Simulation summary

trigonal RaPbSeO6 (P312), on the lattice of RaPbTeO6
functional: DFT-LDA
remark: doubtful
one-third of the trace of the high-frequency dielectric tensor: 4.369
zero-frequency electronic refractive index (directional average): 2.090

triclinic Mg5ZnTeS2Se3 (P1)
functional: GGA-PBEsol
one-third of the trace of the high-frequency dielectric tensor: 5.125
zero-frequency electronic refractive index (directional average): 2.264

orthorhombic SrMg2Ti2O7 (Imm2)
functional: r2SCAN+D3(BJ)
one-third of the trace of the high-frequency dielectric tensor: 4.571
zero-frequency electronic refractive index (directional average): 2.138

CaBiAlO4 (C2/m)
functional: GGA-PBEsol
one-third of the trace of the high-frequency dielectric tensor: 3.930
zero-frequency electronic refractive index (directional average): 1.982

tetragonal K2AgSbO4 (I-4)
functional: r²SCAN
remark: doubtful
one-third of the trace of the high-frequency dielectric tensor: 3.311
zero-frequency electronic refractive index (directional average): 1.820

orthorhombic Al2TaNbO8 (Immm)
functional: GGA-PBEsol
one-third of the trace of the high-frequency dielectric tensor: 4.918
zero-frequency electronic refractive index (directional average): 2.218

trigonal CaTlO6Br (P312), on the lattice of CaTlO6I
functional: r2SCAN+D3(BJ)-ATM
remark: doubtful
one-third of the trace of the high-frequency dielectric tensor: 4.170
zero-frequency electronic refractive index (directional average): 2.042

trigonal Cs2KYNb2O8 (P3m1)
functional: r²SCAN
one-third of the trace of the high-frequency dielectric tensor: 3.122
zero-frequency electronic refractive index (directional average): 1.767
optical anisotropy Δn (n_e − n_o): 0.003

rhombohedral NaPt2Se3 (R-3m)
functional: GGA-PBEsol
remark: doubtful
one-third of the trace of the high-frequency dielectric tensor: 12.44
zero-frequency electronic refractive index (directional average): 3.527

trigonal CaMg5P4 (P-3m1), +0.8% biaxial strain in the (0001) plane
functional: r2SCAN+D3(BJ)-ATM
one-third of the trace of the high-frequency dielectric tensor: 7.434
zero-frequency electronic refractive index (directional average): 2.727
optical anisotropy Δn (n_e − n_o): 0.076

K2TiCl2I4 (C2/m), on the lattice of K2HfCl2I4
functional: GGA-PBEsol
remark: doubtful
one-third of the trace of the high-frequency dielectric tensor: 5.037
zero-frequency electronic refractive index (directional average): 2.244

monoclinic CsKAuAs (P21/m), at 2 GPa
functional: r²SCAN
remark: doubtful
one-third of the trace of the high-frequency dielectric tensor: 6.729
zero-frequency electronic refractive index (directional average): 2.594

monoclinic MgBiS2I (C2/m)
functional: r2SCAN+D3(BJ)-ATM
remark: doubtful: differences from other cells or methods may come from unequal k-meshes, smearings or other settings
one-third of the trace of the high-frequency dielectric tensor: 6.952

hexagonal Zn4InGaO7 (P63/mmc), -1.2% biaxial strain in the (0001) plane
functional: GGA-PBEsol
remark: doubtful
one-third of the trace of the high-frequency dielectric tensor: 4.772
zero-frequency electronic refractive index (directional average): 2.184

tetragonal BeMgCd2Te4 (P-42m)
functional: r²SCAN
one-third of the trace of the high-frequency dielectric tensor: 6.708
zero-frequency electronic refractive index (directional average): 2.590
optical anisotropy Δn (n_e − n_o): 0.025

tetragonal MgLaNS (P4/mmm)
functional: r²SCAN
remark: doubtful
one-third of the trace of the high-frequency dielectric tensor: 6.947
zero-frequency electronic refractive index (directional average): 2.636

monoclinic LiPbBr3 (P21/m)
functional: GGA-PBEsol
one-third of the trace of the high-frequency dielectric tensor: 4.045
zero-frequency electronic refractive index (directional average): 2.011

tetragonal Cd2MgS2Te (I-4m2)
functional: AK13
one-third of the trace of the high-frequency dielectric tensor: 4.742
zero-frequency electronic refractive index (directional average): 2.178

orthorhombic CsAuZnSe2 (Cmme)
functional: r2SCAN+D4
one-third of the trace of the high-frequency dielectric tensor: 5.322
zero-frequency electronic refractive index (directional average): 2.307

rhombohedral SrTiO3 (R-3)
functional: GGA-PBEsol
one-third of the trace of the high-frequency dielectric tensor: 4.681
zero-frequency electronic refractive index (directional average): 2.163
optical anisotropy Δn (n_e − n_o): -0.214
experiment: SrTiO3 (cubic perovskite, Pm-3m): electronic permittivity = 5.1 (single crystal, ellipsometry); SrTiO3 (cubic, Pm-3m): refractive index = 2.41 (298 K); SrTiO3 (phase not stated): size of the birefringence = 0.001 (single crystal, 99% 18O-substituted, ferroelectric, approximate low-temperature maximum, zero field, rotating analyzer)

monoclinic Li2Tl2STe3 (C2)
functional: GGA-PBEsol
remark: doubtful
one-third of the trace of the high-frequency dielectric tensor: 10.25
zero-frequency electronic refractive index (directional average): 3.202

MgAl2Se3S (Cm)
functional: r²SCAN
one-third of the trace of the high-frequency dielectric tensor: 4.750
zero-frequency electronic refractive index (directional average): 2.179

monoclinic Cs3KAu2Bi2 (Pm)
functional: r²SCAN
remark: doubtful
one-third of the trace of the high-frequency dielectric tensor: 7.311
zero-frequency electronic refractive index (directional average): 2.704

hexagonal LiO, -1% biaxial strain in the (11-20) plane
functional: DFT-LDA
one-third of the trace of the high-frequency dielectric tensor: 3.204
zero-frequency electronic refractive index (directional average): 1.790